First-principles data

- KGeTaS5 (P1): r2SCAN+rVV10 calculated band gap 1.5 eV
- Ru3Al2B2 (Cmmm): r²SCAN net magnetic moment 0.0 μB/atom
- orthorhombic calcium fluoride: r2SCAN, harmonic lowest optical phonon at Γ (negative if imaginary) by r2SCAN 89 cm⁻¹, highest phonon at Γ without the LO shift by r2SCAN 426 cm⁻¹, lowest phonon among the waves that double the cell (negative if imaginary) by r2SCAN 54 cm⁻¹, most imaginary phonon (negative, or 0 if there is none) by r2SCAN 0 cm⁻¹, top of the phonon spectrum by r2SCAN 510 cm⁻¹, mean phonon frequency by r2SCAN 256 cm⁻¹; vs experiment: CaF2 (fluorite, Fm-3m): highest zone-centre phonon 323 cm⁻¹ (single crystal, 300 K, Raman spectroscopy)
- Ni2Al (P-3m1): r²SCAN density 7.05 g/cm³, energy above competing phases 149 meV/atom, cohesive energy 4.66 eV/atom, states at Fermi level 0.54 per eV per atom